Computed values

We ran GW (G0W0 from PBEsol) on fcc molybdenum and found that its calculated E$_{gap}$ is 0.00 eV. As measured, Mo (Im-3m) has a band gap of 0 eV (a metal, no gap).
When rhombohedral lanthanum orthochromite (biaxially strained by +3% in the (10$\bar{1}$0) plane, cell otherwise fixed) is calculated with mBJ, the magnetization M is 0.00 μB per atom.
We ran LDA (VWN) on Ag$_2$Te$_2$Se (C2/m, monoclinic) (-4.5% (001) biaxial strain) and found that its DOS near E$_F$ (about ±0.2 eV) is 0.482 states/eV per atom.
We ran HLE17 on Nb$_2$S$_5$ (Pmma, orthorhombic) and found that its DOS near E$_F$ (about ±0.4 eV) is 0.558 states/eV per atom.
When ordered PbS$_{0.75}$Te$_{0.25}$ (C2/m, monoclinic) (uniaxial strain ε = +0.75% along [100]) is calculated with r2SCAN meta-GGA, the volume per atom is 28.6 Å³/atom.
When SnAlLiSc (Pmmm, orthorhombic) (fixed ScAgAlSn cell) is calculated with HSE12s, the DOS near E$_F$ (about ±0.2 eV) is 0.245 states/eV per atom, the avg. Fermi velocity v$_F$ is 7.863 10⁵ m/s, the modulus of rigidity (Hill average) is 49.07 GPa, the VRH-averaged elastic modulus E is 114.9 GPa, the Voigt-Reuss-Hill Poisson ratio ν$_{VRH}$ is 0.171 and the polycrystalline P-wave velocity is 5.437 km s⁻¹.
We ran r2SCAN meta-GGA on ordered Mg$_{0.25}$Hg$_{0.5}$Zn$_{0.25}$Te (P$\bar{4}$m2, tetragonal) and found that its volume per atom is 33.2 Å³/atom.
When NbZrI$_6$ (P$\bar{3}$1m, trigonal) is calculated with rev-vdW-DF2 (remark: doubtful: the cells may be in different spin or electronic states, so their differences needn't come from the stated change), the volume per atom is 35.6 Å³/atom.
When BiSn$_4$In$_2$Ni$_6$Sb (P1, triclinic) is calculated with HSE06 hybrid DFT (remark: doubtful: it includes the strain energy of another functional's geometry), the ΔE$_f$ is -0.22 eV/atom.
When ZrVS2Se2 (P-6m2) (on the lattice of MoVS2Se2) is calculated with HSEsol, the calculated E$_{gap}$ is 0.00 eV.
We ran r2SCAN0 on Al$_2$B$_6$N$_5$P$_3$ (P3m1, trigonal) (uniaxial [1$\bar{1}$00] strain of +2%, laterally clamped) and found that its optical absorption threshold at 10 per micron is 5.075 eV, its spectral reflectance at 589 nm is 17.80 %, its index of refraction n for 589 nm light is 2.459, its extinction coefficient at 589 nm is 0.000, its index of refraction n for 193 nm light is 3.140 and its extinction coefficient at 193 nm is 0.564.
When Pd$_3$LaGe (Imma, orthorhombic) is calculated with DFT (PBEsol), the elastic-constant Debye temperature T$_D$ is 223.5 K.